{"compound": "MgCu4Sn-type LaMgNi4", "method": "r2SCAN meta-GGA", "volume [Å³ per atom]": 14.8}
{"compound": "orthorhombic AcCuSe2", "space_group": "Pnma", "method": "r2SCAN meta-GGA", "volume [Å³ per atom]": 25.5}
{"compound": "ZrGeTe", "space_group": "P4/nmm", "experimental value": "volume = 21.42 Å³/atom (diffraction)", "method": "r2SCAN+rVV10", "volume [Å³ per atom]": 22.8}
{"compound": "cubic Ru2GaGe", "space_group": "Fm-3m", "method": "r2SCAN meta-GGA", "volume [Å³ per atom]": 13.5}
{"compound": "tetragonal LaTi6Rh4", "space_group": "P4/nmm", "method": "r2SCAN meta-GGA", "volume [Å³ per atom]": 17.0}
{"compound": "Be4TeSe3", "space_group": "P-43m", "method": "vdW-DF-cx", "volume [Å³ per atom]": 18.5}
{"compound": "NaBH3", "space_group": "C2/m", "method": "PBE0", "volume [Å³ per atom]": 9.7}
{"compound": "HoPO4", "space_group": "I41/amd", "experimental value": "volume = 11.86 Å³/atom (diffraction)", "method": "r2SCAN meta-GGA", "volume [Å³ per atom]": 11.8}
{"compound": "Ir2GeTe", "space_group": "P3m1", "method": "r2SCAN meta-GGA", "volume [Å³ per atom]": 21.3}
{"compound": "MgMo6S8", "space_group": "P-1", "method": "r2SCAN meta-GGA", "volume [Å³ per atom]": 19.4}
{"compound": "trigonal Ti2Hg4N", "space_group": "P-3m1", "method": "r2SCAN meta-GGA", "volume [Å³ per atom]": 17.8}
{"compound": "orthorhombic BaYCuTe3", "space_group": "Cmcm", "experimental value": "volume = 30.44 Å³/atom (diffraction)", "method": "r2SCAN+rVV10", "volume [Å³ per atom]": 30.9}